With DFT-PBEsol, we obtain for MnCo6Pt [P4/mmm] (+2% uniaxial strain along [110]) (remark: doubtful) a DOS within ~0.2 eV of EF of 1.151 states/eV per atom, a DOS spin polarization near EF of -56.35 %, a largest atomic spin magnetic moment of 2.539 μ_B, a strain energy Es of 4.721 meV/atom and a σ_uniaxial (tensile > 0) of 6.422 GPa.
With LAK, we obtain for PtPdNi2 [Cm] (spin polarisation off) a DOS within ~0.2 eV of EF of 2.011 states/eV per atom and a mean Fermi speed of 2.084 10⁵ m/s.
With DFT-PBE, we obtain for Sr2HfRuO6 [I4/m] (biaxial ε∥ = +2%, (100) plane) a DOS within ~0.2 eV of EF of 0.275 states/eV per atom, a DOS spin polarization near EF of -98.72 % and a largest atomic spin magnetic moment of 1.401 μ_B.
Calculations on B2 RuAl with DFT-r2SCAN yield a DOS within ~0.2 eV of EF of 0.760 states/eV per atom and a mean Fermi speed of 5.822 10⁵ m/s.
Calculations on B82 Ni2In with PW91 (remark: doubtful: the average over energy may be far from the value at the Fermi level itself, and can even change the other way) yield a DOS within ~0.2 eV of EF of 0.655 states/eV per atom.
With DFT-r2SCAN, we obtain for FeO [Fm-3m] a DOS within ~0.2 eV of EF of 0.601 states/eV per atom, a DOS spin polarization near EF of -99.92 % and a largest atomic spin magnetic moment of 3.678 μ_B. Measurements on it find an ordered moment of 4.03 μB (for Fe, for the composition Fe₀.₉₉O, at 8 K, by neutron diffraction, on a powder).
With AM05+SOC, we obtain for B2 TiRu [Pm-3m] a DOS within ~0.2 eV of EF of 0.251 states/eV per atom and a mean Fermi speed of 7.053 10⁵ m/s.
With WC, we obtain for AlWMo [Imm2] (under an applied pressure of 8 GPa) a DOS within ~0.2 eV of EF of 0.623 states/eV per atom and a mean Fermi speed of 4.962 10⁵ m/s.